DFT results

Al2Te5 (Cmc21) was studied in HSE06+D3(BJ), where its average volume per atom equals 30 Å³ per atom. the lanthanum palladium arsenide LaPd2As2 (Fmmm) was studied in DFT-LDA, where its average volume per atom equals 19 Å³ per atom. intermetallic Ta3Nb4 (I4/mmm) was studied in HISS+SOC, where its average volume per atom equals 18 Å³ per atom. BiBr3Cl3CsHg (P1) was studied in DFT (PBEsol) (remark: doubtful: it relaxed to a cell whose proportions differ from the given one's by over 8%), where its average volume per atom equals 38 Å³ per atom. Within HSE06 hybrid DFT, the cesium zinc antimonide CsZnSb (F-43m) is found to have an average volume per atom of 35 Å³ per atom. Co3NiV2Si6 (Fmm2) was studied in DFT (PBEsol), where its average volume per atom equals 13 Å³ per atom. the niobium aluminum nitride NbAlN2 (P3m1) was studied in r2SCAN meta-GGA, where its average volume per atom equals 12 Å³ per atom. HZnOF (Pnma) was studied in HSE06 hybrid DFT, where its average volume per atom equals 10 Å³ per atom. In the lab, it shows a volume of 9.38 Å³/atom (diffraction).